Simulation summary

compound	space group	system	functional	V/N [Å³/atom]	experiment
hafnium titanate (HfTiO4)	Pnc2	-	RPBE	11.8	-
KCu2NbSe4	Ama2	at 1 GPa	DFT-PBE	25.6	KCu2NbSe4 (Ama2) at ambient pressure: volume 25.42 Å³/atom (diffraction)
HfSiC2	P63mc	-	SevenNet-0 (machine-learned potential)	13.0	-
GeO8SiSn2	Pmmm	-	SevenNet-0 (machine-learned potential)	10.8	-
Rb5NaSe3	P-62m	-	vdW-DF-cx	38.5	-
In4N3P	P-43m	-	PET-OMat-S (machine-learned potential)	18.4	-
Al4Sr	I4/mmm	+3% [001] uniaxial strain	PET-MAD-S 1.6 (machine-learned potential)	22.4	-
GeS4Sb2	R3m	-	rVV10	24.3	-